Computed values

compound  space group  system  method  result  experiment
DyVO₄  I4₁/a  -  DFT-r2SCAN  density 6.54 g/cm³; energy above competing phases 22 meV/atom  -
Ca₄MnO₅  I4/m  -  DFT-r2SCAN  bulk modulus 123 GPa  -
Ca₂AuIn  P4/mmm  -  DFT-r2SCAN  formation energy -0.69 eV/atom  -
BaSrMo₂O₆(221)  Fm3̄m  -  DFT-r2SCAN  surface energy 1.55 J/m2  -
InZr₄N₃  P6₃/mmc  -  G0W0 from r2SCAN  lifetime of electrons at 2 eV by G0W0 7.8 fs; inelastic mean free path of electrons at 2 eV by G0W0 3.6 nm; inelastic mean free path of electrons at 5 eV by G0W0 0.5 nm; lifetime of holes at 2 eV by G0W0 6.9 fs; inelastic mean free path of holes at 2 eV by G0W0 3.1 nm  -
BiGa₂Te₄  P4/nnc  -  HSE06 with spin-orbit coupling where it matters, averaged at 300 K, over all directions  mean hole mass in HSE06 0.64 mₑ  -
BaY2Te4  Pnma  -  DFT-r2SCAN  lattice thermal conductivity along a at 300 K by the Boltzmann equation in r2SCAN 1.06 W/(m K); lattice thermal conductivity along b at 300 K by the Boltzmann equation in r2SCAN 2.52 W/(m K); lattice thermal conductivity along c at 300 K by the Boltzmann equation in r2SCAN 1.28 W/(m K); free path beyond which half of the heat is carried at 300 K by the Boltzmann equation in r2SCAN 20.9 nm; mean lattice thermal conductivity with one isotope of each element at 300 K by the Boltzmann equation in r2SCAN 1.64 W/(m K); share of the heat-carrying phonons' scattering that is by four-phonon collisions at 300 K by the Boltzmann equation in r2SCAN 9.7 %  -
CsSb₂S₄  P1̄  -  strained cells' levels (r2SCAN, without spin-orbit coupling)  electrons' deformation potential 2.1 eV  -
CaIrSn  P4/nmm  -  r2SCAN+rVV10  bulk modulus 76 GPa  -
Mg3CdS4  P-43m  -  HSEsol  formation energy -1.37 eV/atom  -
BaCu₂As₂  I4/mmm  -  DFT-r2SCAN  density 6.61 g/cm³; energy above competing phases 8 meV/atom; cohesive energy 3.73 eV/atom; states at Fermi level 0.48 per eV per atom  -
Ca2VN3  C2/c  -  DFT-HSE06  calculated least direct gap 2.83 eV  -
SrPb₃S₄  R3̄m  -  Boltzmann equation in r2SCAN  mean width of the phonons, as a share of their frequency, at 300 K by the Boltzmann equation in r2SCAN 8.14 %  -
BZT (Ba₃ZnTa₂O₉)  -  -  r2SCAN+rVV10  formation energy -3.18 eV/atom  -
Mg2SeS  P-4m2  -  Boltzmann equation in r2SCAN  share of the lattice thermal conductivity that is tunnelling between modes at 300 K by the Boltzmann equation in r2SCAN 0.32 %; ratio of the best direction's lattice thermal conductivity to the worst's at 300 K by the Boltzmann equation in r2SCAN 1.29; lattice thermal conductivity in its worst direction at 300 K by the Boltzmann equation in r2SCAN 17.10 W/(m K); mean width of the phonons, as a share of their frequency, at 300 K by the Boltzmann equation in r2SCAN 0.71 %; mean lattice thermal conductivity in r2SCAN at 300 K 20.39 W/(m K)  -
Pt5ZnAs  P4/mmm  -  DFT-r2SCAN  volume 15.7 Å³/atom  -
La₄SnTe₃  P2/c  -  DFT-r2SCAN  bulk modulus 54 GPa  -
Gd₂SnI₂  P3̄m1  -  r2SCAN+rVV10  formation energy -1.28 eV/atom  -
Ni4Sb3Te5  R3  -  DFT-r2SCAN  net magnetic moment 0.00 μB/atom  -
Cu₂CdSnSe₃S  Cm  temperature: 300  DFT-HSE06  lattice thermal conductivity along c at 300 K by the Boltzmann equation in HSE06 5.02 W/(m K)  -
orthorhombic LaScO₃  Pnma  wavelength: 589  HSE06 with independent particles, at long wavelengths  long-wave refractive index by independent particles on HSE06's bands 2.01; long-wave birefringence by independent particles on HSE06's bands 0.031  LaScO3 (Pnma): refractive index = 2.15 (film, ellipsometry at 400 nm)
InCl₂  Pnna  -  DFT-r2SCAN  mean electron effective mass 1.48 m_e  -
Ca3Al2O6  R3c  temperature: 300  Boltzmann equation in r2SCAN  mean lattice thermal conductivity in r2SCAN at 300 K 1.55 W/(m K); lattice thermal conductivity in its worst direction at 300 K by the Boltzmann equation in r2SCAN 1.51 W/(m K); ratio of the best direction's lattice thermal conductivity to the worst's at 300 K by the Boltzmann equation in r2SCAN 1.07; mean width of the phonons, as a share of their frequency, at 300 K by the Boltzmann equation in r2SCAN 4.65 %; share of the lattice thermal conductivity that is tunnelling between modes at 300 K by the Boltzmann equation in r2SCAN 64.83 %  -
Te₂O₅  P2₁  -  DFT-r2SCAN  formation energy -1.03 eV/atom  -